Calculated properties

BaYb2CuO5 (Pnma); r2SCANh; volume: 13.2 Å³ per atom [observed: volume = 13.28 Å³/atom (diffraction)]
OsO$_2$ (osmium dioxide) (P4$_2$/mnm, No. 136); vdW-DF-cx; volume: 10.6 Å³ per atom [observed: volume = 10.75 Å³/atom (diffraction)]
α-copper(I) azide; rVV10; volume: 13.1 Å³ per atom
Hg$_7$InS$_6$Cl$_5$ (P-1, No. 2); DFT (LDA); volume: 23.7 Å³ per atom [observed: volume = 25.02 Å³/atom (293 K, diffraction)]
T′-neodymium cuprate; AM05; volume: 13.4 Å³ per atom [observed: volume = 13.57 Å³/atom (293 K, diffraction)]
W$_5$B$_{21}$ (P6$_3$/m, No. 176); r2SCAN+rVV10; volume: 8.5 Å³ per atom
Nd2Te3 (Pnma); SCAN; volume: 32.8 Å³ per atom [observed: volume = 31.72 Å³/atom (153 K, diffraction)]
InCl3 (C2/m); hybrid DFT (HSE06); volume: 31.9 Å³ per atom
A15 triniobium aluminide (Pm-3n, No. 223); DFT (PBEsol); volume: 17.0 Å³ per atom
Ag (silver) (Fm-3m, No. 225); r2SCAN+rVV10; volume: 16.9 Å³ per atom [observed: volume = 17.06 Å³/atom (diffraction)]
rock-salt TiC (Fm-3m); vdW-DF2; volume: 10.7 Å³ per atom [observed: volume = 10.13 Å³/atom (diffraction)]
B20 RuGe (P213); revPBE+D3; volume: 13.9 Å³ per atom
h-holmium manganite; r2SCAN+U; volume: 12.3 Å³ per atom [observed: volume = 12.43 Å³/atom (diffraction)]
Heusler-type trimanganese silicide; PBE0; volume: 14.8 Å³ per atom [observed: volume = 11.67 Å³/atom (diffraction)]
RbBiGeS4 (P21/c); HSE06+D3; volume: 25.8 Å³ per atom [observed: volume = 27.41 Å³/atom (153 K, diffraction)]
B2 YRh; BLYP; volume: 21.1 Å³ per atom [observed: volume = 19.77 Å³/atom (diffraction)]